Computed values

Crystal & Symmetry & Case & Method & Remark & Result & expt. \\
\hline
RhNiP & P$\bar{6}$2m, No. 189 & (10$\bar{1}$0) facet, 15.3 Å film & r2SCAN & - & ⟨d$_{NN}$⟩ 2.255 Å; film thickness measured between the outermost atomic centers 13.92 Å; minimum nearest-neighbour distance 2.190 Å & - \\
MgHg$_{2}$S$_{3}$ & Cmc2$_{1}$, No. 36 & (1 0 0) facet, 12.3 Å film & HSE12 & - & ionization energy 6.82 eV & - \\
Gd3CuO6 & P-1 & - & HISS & - & calculated E$_{g}$ 2.45 eV & - \\
ZnAg$_{5}$Nb$_{2}$S$_{8}$ & C222, No. 21 & far pair & LDA & doubtful: it includes the strain energy of another functional's geometry & pair interaction energy (negative = attractive) 0.050 eV & - \\
CoCrS$_{2}$Br$_{2}$ & P2$_{1}$/m, No. 11 & two-dimensional crystal, 1 layer & r2SCAN+rVV10 & - & ⟨d$_{NN}$⟩ 2.338 Å; thickness d from the bottommost to the topmost atom 5.777 Å; cell parameter a 3.436 Å; lattice parameter b 9.159 Å & - \\
Mg$_{2}$ScCu & I4/mmm, No. 139 & - & PBEsol & - & lowest zone-center optical phonon frequency (negative if imaginary) 70.70 cm-1 & - \\
ZrS$_{2}$Br$_{2}$ & - & Sb-on-S substitution (Sb$_{S}$) (site 1 of 2) in a sheet, 8.33% Sb & BEEF-vdW & doubtful & EA 5.32 eV & - \\
RbNaTlBi & R3m & (11-20) surface, 7.9 Å film & HSE06 & - & ionization energy 3.24 eV & - \\
Y$_{6}$Au$_{5}$Sn & Cmmm, No. 65 & - & vdW-DF2 & doubtful: it includes the strain energy of another functional's geometry & formation energy from the elements -0.84 eV/atom & - \\
CaRuCoSi$_{2}$ & I$\bar{4}$m2, No. 119 & neutral vacancy on the Ca sublattice (V$_{Ca}$), 25-atom cell & r2SCAN & - & average DOS within approximately ±0.4 eV of the Fermi level 0.468 states/eV per atom & - \\
CuInS2 & Pna21 & - & HSE06 & - & calculated min. direct gap 1.337 eV & CuInS2 (I-42d): band gap 1.5 eV (optical absorption and thermoreflectance) \\
Hf$_{2}$AlGe$_{4}$ & P$\bar{4}$m2, No. 115 & Nb-on-Hf substitution (Nb$_{Hf}$), 1 in 8 & SG4 & - & average DOS within approximately ±0.4 eV of the Fermi level 0.268 states/eV per atom & - \\
ZrVN2 & I41/amd & Fe substituting for V, 1 in 8 & MACE-MPA-0 (machine-learned potential) & not the ground state & substitutional energy 1.83 eV & - \\
Nb$_{3}$S$_{4}$ & P6$_{3}$/m, No. 176 & Al-on-Nb substitution (Al$_{Nb}$), 1 in 12 & PBEsol & - & average DOS within approximately ±0.4 eV of the Fermi level 0.359 states/eV per atom & - \\
Cs2As3 & Fmmm & - & PBEsol & - & formation energy from the elements -0.43 eV/atom & - \\
MgPdAuZn & F$\bar{4}$3m, No. 216 & (1 1 0) facet, 6.6 Å film & rMS-RPBEl & - & E$_{vac}$ − E$_{F}$ 4.23 eV & - \\
Sn$_{3}$S$_{4}$Se$_{2}$ & R3, No. 146 & - & LAK & - & calculated min. direct gap 1.964 eV & - \\
ZnInPS & R3m, No. 160 & (11$\bar{2}$0) facet, 4.0 Å film & HSE06 & - & calculated min. direct gap 3.085 eV & - \\
Al$_{2}$Si$_{2}$P$_{3}$Br$_{3}$ & P31m, No. 157 & two-dimensional crystal, 3 layers & mTASK & doubtful & ionization energy 6.52 eV & - \\
NbVW$_{2}$ & F$\bar{4}$3m, No. 216 & neutral vacancy on the vanadium sublattice (v$_{V}$), 32-atom cell, from the pure elements & PBEsol & - & formation energy E$_{f}$ 3.37 eV & - \\
CsCl-type CaHg & Pm-3m & (110) surface, 7.9 Å film & r2SCAN & - & ⟨d$_{NN}$⟩ 3.206 Å; film thickness measured between the outermost atomic centers 5.291 Å; minimum nearest-neighbour distance 3.165 Å & - \\
PtTeS$_{4}$ & P$\bar{1}$, No. 2 & - & r2SCAN+D3(BJ) & - & K$_{0}$ 33 GPa & - \\
BaIr$_{2}$Sn$_{2}$ & I4/mmm, No. 139 & (1 0 0) facet, 6.7 Å film & r2SCAN & doubtful: it includes the strain energy of another functional's geometry & γ$_{surf}$ 1.09 J m⁻² & - \\
kesterite Cu$_{2}$ZnGeTe$_{4}$ & - & Br-on-Te substitution (Br$_{Te}$), 1 in 16 & r2SCAN & - & calculated largest energy gap near the Fermi level 0.383 eV; calculated energy of the lowest unoccupied state relative to the highest occupied state 0.000 eV & - \\